Q: What does r2SCAN+rVV10 give for NaAlGeO₄ [I4̄] (in the NaGaGeO₄ lattice)?
A: The calculated band gap Eg is 4.8 eV.

Task: estimate the HSE03 result for CaMgSe2 [C2/m].
Answer: calculated band gap Eg 2.8 eV

Q: What does GLLB-SC give for MgCd3Te4 [I-42m]?
A: The calculated band gap Eg is 2.1 eV.

Experimentally, Ir (phase not stated) has a band gap of 0 eV (metallic, no gap).
Q: What does optB88-vdW give for hcp Ir?
A: The calculated band gap Eg is 0.0 eV.

Task: estimate the DD-r2SCANH result for Rb₂KAt₃ [P3̄m1].
Answer: calculated band gap Eg 5.4 eV

Q: What does hybrid DFT (HSE06) give for Nb11Os [Immm] (at 3 GPa)?
A: The calculated band gap Eg is 0.0 eV.

Task: estimate the DFT (LDA) result for Ti₃GaC [Cmcm] (under uniaxial strain of -1.6% in the [001] direction).
Answer: calculated band gap Eg 0.0 eV

Measurements on GaAs0.75Sb0.25 (alloy, F-43m) find a band gap of 1.08 eV (film, 300 K, photoemission).
Task: estimate the LC-ωPBE result for Ga₄SbAs₃ [P4̄3m].
Answer: calculated band gap Eg 5.1 eV

In experiments on SiC (P63mc), the band gap is 3.1 eV (4H, 298 K).
Q: What does GW (G0W0 from HSE06) give for 4H-SiC?
A: The calculated band gap Eg is 3.5 eV.

In experiments on CsBiS2 (γ), the band gap is 1.1 eV.
Q: What does DD-r2SCANH give for CsBiS₂ [R3m]?
A: The calculated band gap Eg is 2.1 eV.

Q: What does DFT-PBEsol give for La₂ZnIn [Pmm2]?
A: The calculated band gap Eg is 0.0 eV.

Q: What does LC-ωPBE give for Sr2ScTaO6 [R-3]?
A: The calculated band gap Eg is 10.7 eV.

When HfO2 (phase not stated) is measured, the band gap is 5.68 eV.
Task: estimate the DD-RSH-CAM result for polar orthorhombic HfO₂ [Pca2₁].
Answer: calculated band gap Eg 7.1 eV

Q: What does HSE12 give for In₂GaAl₂Sb₅ [R3m] (at a pressure of 0.5 GPa)?
A: The calculated band gap Eg is 0.9 eV.

Task: estimate the hybrid DFT (HSE06) result for SrCaF₄ [R3̄m].
Answer: calculated band gap Eg 9.0 eV

Experimentally, Al0.5In0.5P (alloy, F-43m) has a smallest direct gap of 2.61 eV (film, 6e+17 carriers per cm³, p-type cladding layer in laser structure, photoreflectance).
Task: estimate the hybrid DFT (HSE06) result for InAlP₂ [R3m].
Answer: calculated band gap Eg 1.9 eV

Task: estimate the DFT (LDA) result for ScRh3 [P63/mmc].
Answer: calculated band gap Eg 0.0 eV

Q: What does DFT-PBEsol give for MgAg2GeS4 [I-4] (on the lattice of MgAg2SnS4)?
A: The calculated band gap Eg is 1.0 eV.

Q: What does HISS give for MgZn₂Sc₂O₆ [R3m]?
A: The calculated band gap Eg is 5.1 eV.

Experiment gives GeS (orthorhombic layered, Pnma) a band gap of 1.69 eV (80 K, optical absorption).
Task: estimate the rev-vdW-DF2 result for GeS [Cmc2₁].
Answer: calculated band gap Eg 0.9 eV

Task: estimate the EV93 result for MgAl2GeO6 [R3].
Answer: calculated band gap Eg 5.0 eV

Task: estimate the rVV10 result for HfSSe [P3m1] (+2% biaxial strain in the (0001) plane).
Answer: calculated band gap Eg 0.6 eV

Experiment gives unstrained LaGaO3 (Pnma) a band gap of 4.4 eV.
Task: estimate the HISS result for orthorhombic LaGaO₃ (ε_biax = -0.75% in the (001) plane).
Answer: calculated band gap Eg 6.4 eV

Measurements on Mg0.5Zn0.5O (alloy) find a band gap of 4.5 eV (film).
Q: What does DSH give for MgZnO₂ [I4₁/amd]?
A: The calculated band gap Eg is 4.9 eV.